DFT results

Task: estimate the DFT (LDA) result for cubic NiCuTe in F-43m (-1% biaxial strain in the (001) plane).
Answer: mean atomic volume 15.9 Å3/atom

Task: estimate the DFT-HSE06 result for monoclinic Mg3BiI3 in Pm.
Answer: mean atomic volume 41.3 Å3/atom

Q: What does DFT-HSE06 give for orthorhombic PbCu2O3 in Cmmm?
A: The heat of formation is -0.52 eV per atom.

Q: What does BEEF-vdW give for tetragonal Ti3W2Al in P4/mmm?
A: The electronic density of states near the Fermi level (within about 0.2 eV) is 0.982 states/eV per atom.

Q: What does MACE-MPA-0 (machine-learned potential) give for Zr4PtCu in I422?
A: The mean atomic volume is 20.1 Å3/atom.

Task: estimate the PET-OMat-S (machine-learned potential) result for orthorhombic Zr4Pd4Li3Ag in Imm2.
Answer: GH 30.98 GPa, VRH-averaged elastic modulus E 83.24 GPa, highest Γ-point phonon frequency of the simulation cell 450.9 cm⁻¹, VRH Poisson's ratio 0.343, polycrystalline longitudinal sound velocity 4.238 km s⁻¹ and polycrystalline transverse sound velocity 2.070 km s⁻¹

Q: What does DFT-PBEsol give for monoclinic SrYScTe4 in P2/m?
A: The mean atomic volume is 34.6 Å3/atom.

Task: estimate the DFT-HSE06 result for monoclinic In2GaAl3As4Sb2 in Cm (remark: doubtful: it includes the strain energy of another functional's geometry).
Answer: E_mix (ref. In3Al3As4Sb2 and Ga3Al3As4Sb2, both Cm) 21.38 meV per atom

Q: What does SevenNet-l3i5 (machine-learned potential) give for rhombohedral BaIn2SnO6 in R3?
A: The bulk modulus is 116 GPa.

Task: estimate the DFT-HSE06 result for cubic LiCu3 in Pm-3m (remark: doubtful).
Answer: Fermi velocity averaged over the Fermi surface 9.738 10⁵ m/s

Task: estimate the DFT-PBEsol result for trigonal TiCrSi3C5 in P3m1 (remark: without LO-TO splitting).
Answer: maximum zone-center phonon frequency (no LO-TO splitting) 815 cm⁻¹

Task: estimate the DFT-r2SCAN result for KLuS2 in R-3m (remark: without LO-TO splitting).
Answer: maximum zone-center phonon frequency (no LO-TO splitting) 286 cm⁻¹
When KLuS2 (R-3m) is measured, the highest zone-centre phonon is 287 cm⁻¹ (single crystal, 300 K, Raman).

Q: What does HISS give for Cr3Si-type Mo3Sn?
A: The mean atomic volume is 16.1 Å3/atom.

Q: What does DFT-PBEsol give for tetragonal Hf2RuRh in P4/mmm?
A: The heat of formation is -0.79 eV per atom.

Q: What does DFT-r2SCAN give for Li2CuP in F-43m?
A: The mean atomic volume is 11.7 Å3/atom.
Measurements on Li2CuP (P-3m1) find a volume of 13.68 Å³/atom (diffraction).

Task: estimate the DFT-r2SCAN result for trigonal Pt3Au2Cu in P-3m1.
Answer: lowest ω_opt(Γ) (< 0 if imaginary) 27.29 cm⁻¹

Q: What does DFT-HSE06 give for Ga2Al3P3Sb2 in R3m?
A: The mean atomic volume is 23.7 Å3/atom.

Task: estimate the PET-OMAD-S+D3(BJ) (machine-learned potential) result for rhombohedral MgSc2Se4 in R-3m.
Answer: mean atomic volume 25.5 Å3/atom

Q: What does DFT-HSE06 give for rhombohedral SrCaMg3Ga in R3m?
A: The calculated band gap Eg is 0.00 eV.

Q: What does HSEsol give for rhombohedral ZnSiSe3 in R-3?
A: The calculated band gap Eg is 1.55 eV.

Q: What does DFT-HSE06 give for YNi2In in R-3m (remark: without LO-TO splitting)?
A: The maximum zone-center phonon frequency (no LO-TO splitting) is 211 cm⁻¹.

Task: estimate the r²SCAN+D3(BJ)-ATM result for SrMoO4 in C2/c (on the lattice of HgMoO4).
Answer: lowest ω_opt(Γ) (< 0 if imaginary) 60.32 cm⁻¹, ε∞ (isotropic average) 3.781 and isotropically averaged refractive index n(λ → ∞) 1.945
In experiments on unstrained SrMoO4 (I41/a), the refractive index is 1.91 (at 589 nm).

Q: What does DFT-r2SCAN give for tetragonal Na2Mg2AsSb in P4mm?
A: The heat of formation is -0.71 eV per atom.

Task: estimate the DFT-PBEsol result for rhombohedral Ir4Ni in R-3m.
Answer: mean atomic volume 13.4 Å3/atom